Simulation summary

crystal; symmetry; system; method; remark; result; measured
MgCo; Fd-3m; -; DFT-PBEsol; -; unit-cell parameter a 11.20 Å; a = 11.434 Å (diffraction)
Pb4 S3 Se1; Pmmn; (100) facet, film thickness 6.3 Å; WC; -; electron work function 4.2 eV; -
copper titanium oxide CuTiO3; P-1; -; mBEEF; -; "calculated width of the largest electronic gap close to EF 1.384 eV; calculated HOMO-LUMO gap 1.384 eV"; -
C7 Ge1 Si7 Sn1; P3m1; Al_Si (site 4 of 7), 1/21 substitution; hybrid DFT (HSE06); -; substitution energy E_sub -1.7 eV; -
NbCoAl; Pnma; (010) surface, 3.9 Å film; hybrid DFT (HSE06); -; average DOS within approximately ±0.2 eV of the Fermi level 0.397 states/eV per atom; -
B20 PtAl; P213; Sn substituting for Pt, 1 in 16; DFT-PBEsol; -; average DOS within approximately ±0.4 eV of the Fermi level 0.235 states/eV per atom; -
gadolinium oxide Gd2O3; -; (11-20) thin film, ~7 Å thick, outermost Gd replaced by Ga; DFT (r2SCAN); -; ionization energy 6.7 eV; -
Sn2TeS6; P-31m; -; revTPSS; doubtful: it includes the strain energy of another functional's geometry; ΔHf -0.3 eV atom⁻¹; -